Simulation summary

## Cr₂TeO₆ (P4₂/mnm)
r2SCAN results
mean atomic volume: 10.4 Å3/atom
experiment: volume = 10.35 Å³/atom (diffraction)

## SrLa₄Pt₄ (I4/m)
r2SCAN results
shear modulus of elasticity: 21 GPa
Young's modulus E: 55 GPa

## Hf₃As (C2/c), (201̄) surface plane
r2SCAN results
surface energy γ: 1.96 J/m2

## ordered Ba₀.₂₅Sr₀.₇₅Ag (Pm), (201̄) surface plane
r2SCAN results
surface energy γ: 0.52 J/m2

## PbCu₂S₂ (Pnma), (100) surface plane
r2SCAN+rVV10 results
remark: perhaps lowered by a distortion
surface energy γ: 0.61 J/m2

## TaW₂B₄ (Immm)
r2SCAN results
remark: with spin-orbit coupling
energy relative to competing phases: 32 meV atom⁻¹

## ordered In₁.₇₅Ga₀.₂₅O₃ (C2/c)
r2SCAN results
mean atomic volume: 12.7 Å3/atom

## PuSi₂ (P6/mmm)
r2SCAN results
compression modulus: 100 GPa

## Ba2Cu2O3 (C2/m)
HSE06 results
calculated lowest direct bandgap: 3.63 eV
calculated electronic band gap Eg with SOC included: 3.51 eV

## Li₃Mn(IO₃)₆ (P1̄)
r2SCAN results
compression modulus: 32 GPa

## YMnSn₂ (Pbam)
r2SCAN results
total magnetic moment per atom: 0.94 μB per atom

## Y₂Au₂In (P4/mbm)
r2SCAN results
shear modulus of elasticity: 35 GPa
Young's modulus E: 92 GPa

## Hf₄ZrNbSi₄ (P4/m)
r2SCAN results
D_calc: 9.48 g/cm³
energy of cohesion: 6.48 eV per atom
DOS at the Fermi level: 0.529 per eV per atom

## Y₂AgGa₃ (P3m1)
r2SCAN results
enthalpy of formation: -0.65 eV per atom

## ScInS₂ (P6₃/mmc)
HSE06 results
calculated VBM–CBM gap: 0.92 eV

## α-Al2O3 (R-3c)
GW (G0W0@r2SCAN) results
calculated VBM–CBM gap: 9.64 eV
experiment: band gap = 8.8 eV (α (sapphire))

## SbAsSe3 (Pnma), Sn on Sb's site
the study of a defect in HSE06 (with r2SCAN+rVV10's lattice and size correction) results
donor level below the CBM (HSE06): 0.72 eV
HSE06 defect acceptor level above the VBM: 0.28 eV
deepest defect transition level measured from the nearer of the VBM and CBM (HSE06): 0.28 eV

## Hf₂Ga₃C₄ (P6₃/mmc)
r2SCAN results
D_calc: 9.29 g/cm³
energy relative to competing phases: 282 meV atom⁻¹
energy of cohesion: 5.95 eV per atom
DOS at the Fermi level: 0.11 per eV per atom

## Nb₃Cu₂ (I4/mmm), (110) surface plane
PBEsol results
surface energy γ: 2.16 J/m2

## Th₃GeTe₂ (Fddd)
r2SCAN+rVV10 results
compression modulus: 83 GPa

## InSb₃Se₆ (P2₁/m)
r2SCAN+rVV10 results
total magnetic moment per atom: 0.00 μB per atom

## Sc₂In₃ (P4/m), (100) surface plane
r2SCAN results
work function φ: 4.11 eV

## Na₁₅Ba₁₂PdAs₁₆ (Cm)
r2SCAN+rVV10 results
D_calc: 4.55 g/cm³
energy relative to competing phases: 21 meV atom⁻¹
energy of cohesion: 3.17 eV per atom
DOS at the Fermi level: 0.21 per eV per atom

## OsSbTe (P21/c)
r2SCAN results
enthalpy of formation: -0.14 eV per atom